Hf2Mn (space group I4/mmm), in the Ta2Mn lattice
functional: r²SCAN
elastic Debye temperature θD: 296.1 K

Ge2Si7C3 (space group Cm)
functional: PET-MAD-S 1.6 (machine-learned potential)
elastic Debye temperature θD: 652.9 K

Y2FeNiGe4 (space group Amm2)
functional: HSE06
elastic Debye temperature θD: 318.1 K

LaCN2F (space group Cmcm)
functional: PBEsol
elastic Debye temperature θD: 403.0 K

CuAlS2 (space group Pmn21)
functional: PBEsol
elastic Debye temperature θD: 378.8 K

CdMg5S5Se (space group P3m1)
functional: PBEsol
elastic Debye temperature θD: 288.1 K

Hf5C4N (space group Immm)
functional: PBEsol
elastic Debye temperature θD: 562.9 K

RaAgSCl (space group P4/nmm)
functional: PBEsol
elastic Debye temperature θD: 177.3 K

PbSrSTe (space group R3m)
functional: LDA
elastic Debye temperature θD: 222.6 K

Cd4BeS5 (space group I-4m2)
functional: PBEsol
elastic Debye temperature θD: 255.9 K

DyCu2Pb (space group Fm-3m)
functional: r²SCAN
elastic Debye temperature θD: 176.1 K

ZrRhGa (space group Pnma)
functional: SevenNet-l3i5 (machine-learned potential)
elastic Debye temperature θD: 215.7 K

KSbF6 (space group R-3)
functional: HISS
elastic Debye temperature θD: 163.6 K

Au2Cu3NiSn2 (space group Amm2)
functional: PBEsol
elastic Debye temperature θD: 203.0 K

K2Li2HfS4 (space group C2/m)
functional: r²SCAN
elastic Debye temperature θD: 327.7 K

SrSb4 (space group P21/c)
functional: PBEsol
elastic Debye temperature θD: 113.9 K

HfWTi2Si4 (space group Pmm2)
functional: HSE06
elastic Debye temperature θD: 432.3 K

HfSe2 (space group Pca21)
functional: PBEsol
elastic Debye temperature θD: 248.8 K

LaGaO3 (space group Imma)
functional: PBEsol
elastic Debye temperature θD: 465.0 K

RhAsS (space group Pmn21)
functional: r²SCAN
elastic Debye temperature θD: 460.6 K

baddeleyite-type TiO2 (space group P21/c)
functional: PBEsol
elastic Debye temperature θD: 734.5 K
lab value: TiO2 (phase not stated): Debye temperature 782 K

D022 TiAl3
functional: LDA
elastic Debye temperature θD: 695.6 K
lab value: Debye temperature 681 K (single crystal, 295 K, from elastic constants, ultrasonic velocities)

NaGeP (space group R3m)
functional: PBEsol
elastic Debye temperature θD: 344.7 K

CSi7 (space group P-4m2)
functional: GFN1-xTB (tight binding)
elastic Debye temperature θD: 605.4 K